Calculated properties

rev-vdW-DF2 gives PBr₃ (P6₃) (biaxially strained by +0.5% in the (0001) plane) a strain energy of -0.028 meV per atom and an average in-plane stress (tensile positive) of 0.061 GPa.

PBEsol predicts that NbTaN (P4/nmm) has a (ρλ)_ab of 6.828 10⁻¹⁶ Ω m², a ρλ along the c-axis of 30.26 10⁻¹⁶ Ω m², a Poisson's ratio (Voigt–Reuss–Hill average) of 0.306, a polycrystalline longitudinal elastic wave velocity vl of 5.953 km/s, a transverse wave speed cT in a polycrystalline solid of 3.147 km/s and an elastic Debye temperature θD of 447.1 K.

PET-OMat-S (machine-learned potential) predicts that NbRe (Pm3̄m) (at 4 gigapascals) has a G_Hill of 131.5 GPa, a Young's modulus E in the Hill approximation of 340.5 GPa, an elastic stiffness constant C11 of 478.4 GPa, an elastic stiffness constant C12 of 176.2 GPa, an elastic stiffness constant C44 of 119.8 GPa and a Poisson's ratio (Voigt–Reuss–Hill average) of 0.295.

PBE predicts that FeMn2Pt (Pmmm) (remark: not the ground state) has an average DOS within approximately ±0.2 eV of the Fermi level of 1.410 states/eV per atom, a Fermi velocity averaged over the Fermi surface of 2.526 10⁵ m/s and a largest local spin magnetic moment μ_spin of 0.000 μB.

r2SCAN gives ZrNF (F-43m) a ΔEf of -2.66 eV per atom.

PBEsol predicts that K3NaCr2O8 (P-3m1) (-1% biaxial strain in the (10-10) plane) has a calculated band gap of 2.94 eV.

SevenNet-l3i5 (machine-learned potential) gives hexagonal MoP (biaxially strained by -1.2% in the (0001) plane) a strain energy of 3.676 meV per atom and an average in-plane stress (tensile positive) of -3.363 GPa.

PBE gives SnNbSr₂O₆ (P4/mmm) an average volume per atom of 14.2 Å³ per atom.

WC predicts that AlIn₅P₆ (P4̄m2) (-1.2% uniaxial strain parallel to [001]) has a harmonic mean of the directional hole effective masses of 0.150 m0.

MEAM (force field) gives PdCo₃ (Imm2) a G_Hill of 117.0 GPa, a Young's modulus E in the Hill approximation of 307.3 GPa, a Poisson's ratio (Voigt–Reuss–Hill average) of 0.314, a polycrystalline longitudinal elastic wave velocity vl of 6.734 km/s, a transverse wave speed cT in a polycrystalline solid of 3.510 km/s and an elastic Debye temperature θD of 505.4 K.

rVV10 gives SnVTe₄ (P2/m) a magnetization M of 0.00 μB per atom.

r2SCAN gives HfPdO₃ (R3̄) (+1% uniaxial strain parallel to [0001]) an average volume per atom of 12.6 Å³ per atom.

r2SCAN+rVV10 gives an atomically thin sheet of VOCl (-2% equibiaxial in-plane strain) a magnetization M of 0.67 μB per atom.

PBE gives an atomically thin sheet of BiLiCl₄ (-1.5% equibiaxial in-plane strain) a calculated direct band gap of 3.209 eV.

HSE03 gives LiAgTa2O6 (R3) a calculated direct band gap of 3.537 eV.

PBE predicts that an atomically thin sheet of WSSe has an electron affinity χ of 3.74 eV.

PBE predicts that In8TeSeS6 (Cm) (-1.5% biaxial strain in the (010) plane) has a maximum first-shell Se–neighbour separation r_max of 2.688 angstrom.

r2SCAN predicts that NbZr₄HfN₆ (Cm) (+3% equibiaxial strain in (001), other strain components zero) has an average DOS within approximately ±0.4 eV of the Fermi level of 0.367 states/eV per atom, a strain energy of 39.41 meV per atom and an average in-plane stress (tensile positive) of 16.91 GPa.

r2SCAN predicts that ordered Sn₀.₂₅Ge₀.₂₅Si₀.₅O₂ (C2) (-1.6% uniaxial strain parallel to [100]) has a cell length a of 7.002 angstrom, a b lattice parameter of 7.118 angstrom, a lattice constant c of 7.197 angstrom, a density ρ of 3.477 g/cm3, a mean NN distance of 1.660 angstrom and a d_min(Si–first shell) of 1.623 angstrom.

r2SCAN gives Ta3Nb3C2S4 (P-3m1) an average volume per atom of 14.4 Å³ per atom.

HSE03 gives M-type LuTaO4 (C2/c) a calculated direct band gap of 5.514 eV.

MACE-MPA-0 (machine-learned potential) gives Ca3Cu8 (Im-3m) an average volume per atom of 17.3 Å³ per atom.

PET-OMat-S (machine-learned potential) gives WRbO₃ (Pm3̄m) (remark: without LO-TO splitting) a highest optical phonon frequency at Γ of 524 cm^-1.

PBEsol predicts that HfTiS4 (Cmmm) has an average volume per atom of 20.5 Å³ per atom.

r2SCAN+D3(BJ) predicts that AlBN₂ (Imm2) (-0.8% uniaxial strain parallel to [010]) has an average volume per atom of 9.4 Å³ per atom.

rev-vdW-DF2 predicts that ordered NiS₀.₅Se₀.₅ (P4mm) has an average volume per atom of 17.0 Å³ per atom.

PBE gives CrTiZrN3 (Imm2) (-2% biaxial strain in the (001) plane) a maximum first-shell Cr–neighbour separation r_max of 2.192 angstrom and an εzz (z normal to the (001) plane) of 1.513 %.

MACE-MPA-0 (machine-learned potential) gives α-AlH₃ (-2.4% equibiaxial strain in (0001), other strain components zero) (remark: without LO-TO splitting) a highest optical phonon frequency at Γ of 1966 cm^-1.

SevenNet-l3i5 (machine-learned potential) gives ZrNbP (Pnma) an average volume per atom of 17.7 Å³ per atom. As measured, it has a volume of 17.08 Å³/atom (diffraction).

PBE gives PtHfSi (F4̄3m) an incompressibility of 161 GPa.

PBE gives Zr₅C₂N₃ (C2/m) a calculated band gap of 0.00 eV.

PET-MAD-S 1.6 (machine-learned potential) gives Ga₂ZnO₄ spinel (uniaxial [111] strain of +3.6%, laterally clamped) a strain energy of 13.68 meV per atom and a uniaxial tensile stress (negative in compression) of 11.62 GPa.